Simulation summary

When WN (Pm-3m) (+1% biaxial strain in the (001) plane) is calculated with LAK, the calculated electronic band gap is 0.00 eV.

When NaCuHgSnS<sub>4</sub> (I-4) is calculated with HSE, the conduction-band effective mass is 0.18 m₀.

We ran r²SCAN on RbLiPdF<sub>6</sub> (P312) and found that its min. optical phonon freq. at Γ (imag. as negative) is 63.69 cm^-1, its mean clamped-ion dielectric constant is 2.236, its directionally averaged long-wavelength refractive index is 1.495 and its signed birefringence (n<sub>ε</sub> − n<sub>ω</sub>) is -0.054.

We ran PET-OMat-S (machine-learned potential) on Zr<sub>2</sub>Ni<sub>2</sub>Si (Immm) and found that its min. optical phonon freq. at Γ (imag. as negative) is 141.6 cm^-1.

When Zn3CdSTe3 (Cm) is calculated with PBEsol+D3, the hole effective mass m<sub>h</sub>* harmonically averaged over directions is 0.239 m₀ and the mixing enthalpy with respect to I-42m Zn<sub>4</sub>STe<sub>3</sub> and I-42m Cd<sub>4</sub>STe<sub>3</sub> is 2.384 meV per atom.

We ran HSE on CsAgO<sub>2</sub> (C2/c) (remark: without LO-TO splitting) and found that its highest phonon wavenumber at q = 0 (without LO–TO splitting) is 611 cm^-1.

When SrNiSiN (P4/nmm) (constrained to the SrNiGeN lattice) is calculated with r²SCAN, the ρ(300 K) is 53.5 μΩ·cm.

When KZrAsO5 (C2/c) is calculated with r²SCAN, the ⟨d⟩ from the As site to its 4 NNs is 1.694 Å.

We ran LDA on Ga<sub>7</sub>PSb<sub>6</sub> (I-4m2) (remark: doubtful: the gap is so narrow that the bands may be crossed or inverted) and found that its calculated direct band gap is 0.105 eV.

We ran r2SCAN+rVV10 on PbZn<sub>3</sub>Se<sub>3</sub>Te (Pmm2) and found that its calculated direct band gap is 1.417 eV.

When Li<sub>2</sub>CdCl<sub>2</sub>Br<sub>2</sub> (Cmmm) is calculated with PBE0, the atomic volume is 23.0 Å³ per atom.

We ran HISS on Ag<sub>2</sub>Bi<sub>2</sub>O<sub>2</sub>SSe (P4mm) and found that its calculated electronic band gap is 1.53 eV.

We ran HSE on delta-Pd2Al3 (P-3m1) (+2% biaxial strain in the (11-20) plane, other dimensions held) (remark: without LO-TO splitting) and found that its highest phonon wavenumber at q = 0 (without LO–TO splitting) is 302 cm^-1.

We ran PBEsol+DMFT on Sc<sub>2</sub>NbSiO<sub>7</sub> (Cm) and found that its maximum long-time d-shell magnetic moment in the paramagnetic phase is 0.760 μB and its maximum instantaneous local moment of a d shell is 1.487 μB.

When HfTiPd2W2 (Imm2) is calculated with HSE, the electronic density of states near the Fermi level (within about 0.2 eV) is 0.527 states/eV per atom.

When Cs<sub>3</sub>NbSe<sub>3</sub>Te (R3m) is calculated with GGA-PBEsol, the conduction-band effective mass is 1.12 m₀.

We ran r²SCAN on K<sub>2</sub>NaLiSe<sub>2</sub> (P-4m2) and found that its cell parameter a is 4.640 Å, its unit-cell edge length c is 7.474 Å, its D<sub>calc</sub> is 2.746 g/cm³, its mean NN distance is 2.975 Å and its average distance between Se and its 4 nearest neighbours is 2.795 Å.

We ran r²SCAN on MoN<sub>2</sub> (P-6m2) and found that its atomic volume is 9.5 Å³ per atom.

We ran PET-OMat-S (machine-learned potential) on InGaB<sub>2</sub>N<sub>4</sub> (I-42m) and found that its incompressibility is 218 GPa.

When SrAg<sub>2</sub>S<sub>2</sub> (I4/mmm) is calculated with GGA-PBEsol, the conduction-band effective mass is 0.14 m₀.

When rock-salt GaTe (Fm-3m) (+1.5% biaxial strain in the (001) plane) is calculated with r²SCAN, the atomic volume is 25.6 Å³ per atom. In the lab, unstrained GaTe (C2/m) shows a volume of 29.94 Å³/atom (diffraction).

We ran GW (G0W0 from HSE06) on Pb5S2Se3 (I4/mmm) and found that its calculated direct band gap is 0.789 eV.

We ran r2SCAN+SOC on Al<sub>4</sub>BNAs<sub>4</sub> (R3m) (remark: doubtful: the gap is so narrow that the bands may be crossed or inverted) and found that its calculated direct band gap is 0.068 eV.

When Li3ClBr2 (Imm2) is calculated with r²SCAN, the mean clamped-ion dielectric constant is 2.580 and the directionally averaged long-wavelength refractive index is 1.606.

We ran GGA-PBEsol on ScInN<sub>2</sub> (R-3m) (P = 4 GPa) and found that its cell parameter a is 3.226 Å, its unit-cell edge length c is 15.43 Å, its D<sub>calc</sub> is 6.727 g/cm³, its mean NN distance is 2.245 Å, its shortest N–neighbor distance in the first coordination shell is 2.227 Å and its maximum first-shell N–neighbour separation r<sub>max</sub> is 2.301 Å.

When NiSnGe (F-43m) is calculated with r²SCAN, the electronic density of states near the Fermi level (within about 0.2 eV) is 0.355 states/eV per atom, the average Fermi velocity is 8.343 10⁵ m/s, the direction-averaged Drude plasma frequency is 6.184 eV and the direction-averaged ρλ is 11.43 10⁻¹⁶ Ω m².

We ran PET-OMat-S+D3(BJ) (machine-learned potential) on InGa<sub>5</sub>P<sub>6</sub> (P3m1) and found that its incompressibility is 77 GPa.

We ran r²SCAN on Sc<sub>2</sub>TiGeN (P4/mmm) and found that its D<sub>calc</sub> is 4.794 g/cm³, its mean NN distance is 2.281 Å, its cell parameter a is 4.388 Å, its unit-cell edge length c is 4.037 Å and its ⟨d⟩ from the Ge site to its 12 NNs is 3.022 Å.

We ran GGA-PBEsol on NaHSe (P21/m) (remark: without LO-TO splitting) and found that its highest phonon wavenumber at q = 0 (without LO–TO splitting) is 2206 cm^-1.

When BaAuSi (P-6m2) is calculated with rev-vdW-DF2, the electronic density of states near the Fermi level (within about 0.2 eV) is 0.779 states/eV per atom and the average Fermi velocity is 3.947 10⁵ m/s.

When Zr<sub>3</sub>PdPtNiAl<sub>3</sub> (P-6) is calculated with HSE, the electronic density of states near the Fermi level (within about 0.2 eV) is 0.228 states/eV per atom.

We ran N12 on YScN<sub>2</sub> (Pmmn) (biaxially strained by -0.75% in the (001) plane) and found that its atomic volume is 12.5 Å³ per atom.